First-principles data

Task: estimate the GGA-PBEsol result for BaSi6N8 (space group Imm2, #44).
Answer: computed lowest direct bandgap 3.578 eV

Task: estimate the PET-OMAD-S+D3(BJ) (machine-learned potential) result for Zn3CdSSe3 (space group R3m, #160).
Answer: formation enthalpy -0.62 eV/atom

Task: estimate the r²SCAN result for orthorhombic VCrO4.
Answer: volume 11.5 Å³ per atom
Experimentally, it has a volume of 11.38 Å³/atom (diffraction).

Q: What does r2SCAN+D3(BJ) give for Sn2Au7Rb4 (space group R-3m, #166)?
A: The computed VBM–CBM gap is 0.00 eV.

Task: estimate the optB88-vdW result for CrYGe3 (space group P63/mmc, #194) (FM spin arrangement).
Answer: computed VBM–CBM gap 0.00 eV

Q: What does MACE-MPA-0 (machine-learned potential) give for bunsenite (NiO) (biaxially strained by -1.2% in the (001) plane) (remark: not the ground state)?
A: The volume is 9.4 Å³ per atom.
Experiment gives unstrained NiO (Fm-3m) a volume of 9.12 Å³/atom (diffraction).

Task: estimate the revPBE+D3(BJ) result for AlIn2As2Sb (space group P3m1, #156).
Answer: formation enthalpy -0.09 eV/atom

Task: estimate the GGA-PBE result for AgCuN2O4 (space group Cm, #8) (remark: doubtful).
Answer: lattice constant a 7.902 angstrom and cell parameter along the b axis 4.454 angstrom